First-principles data

## Cu2ScAlO4 (space group R-3m), 1 + 1 superlattice
r²SCAN results
formation energy: -2.40 eV/atom

## Cs2MoI3Br3 (space group P-3m1), 2 + 2 superlattice
PET-OMat-S (machine-learned potential) results
formation energy: -1.11 eV/atom

## TaNbWAl (space group P4mm), 1 + 1 superlattice
PET-MAD-S 1.6 (machine-learned potential) results
formation energy: -0.14 eV/atom

## ordered Hf0.5Ti0.5Cr2 (space group F-43m), 1 + 1 superlattice
optB88-vdW results
formation energy: -0.10 eV/atom

## Pd2NiPtSi2 (space group P21/m), 2 + 2 superlattice
AM05 results
remark: doubtful: it includes the strain energy of another functional's geometry
formation energy: -0.73 eV/atom

## ordered MnAl0.5In0.5 (space group P4/mmm)
r²SCAN results
remark: doubtful
formation energy: -0.09 eV/atom

## UAuSn (space group P6_3/mmc)
GGA-PBEsol results
formation energy: -0.19 eV/atom

## Cu4Ge2Se3S3 (space group Pmm2), 2 + 2 superlattice
vdW-DF results
remark: doubtful: it includes the strain energy of another functional's geometry
formation energy: -0.26 eV/atom

## La2Ir3NiP4 (space group P-4m2)
GGA-PBEsol results
formation energy: -1.07 eV/atom

## ordered Na2Si0.5Ge0.5O3 (space group Cm), 2 + 2 superlattice
SOGGA results
formation energy: -2.08 eV/atom

## KNbO3 (space group Pm-3m)
HSE results
formation energy: -2.64 eV/atom
expt.: KNbO3 (orthorhombic perovskite, Amm2): formation enthalpy -1336 kJ/mol (powder, 298 K, oxide melt solution calorimetry with thermochemical cycle)

## Au4TiCu (space group Amm2), 1 + 1 superlattice
SevenNet-l3i5 (machine-learned potential) results
formation energy: -0.19 eV/atom

## Ca2La2Zn2Al (space group R-3m), 2 + 2 superlattice
r²SCAN results
formation energy: -0.17 eV/atom

## BaSrAg4Al2 (space group Amm2), 1 + 1 superlattice
mBEEF results
remark: doubtful: it includes the strain energy of another functional's geometry
formation energy: -0.30 eV/atom

## Cu6InSn (space group P-6m2), 1 + 1 superlattice
r²SCAN results
formation energy: 0.00 eV/atom

## WCo5 (space group Cmmm)
GGA-PBEsol results
formation energy: 0.00 eV/atom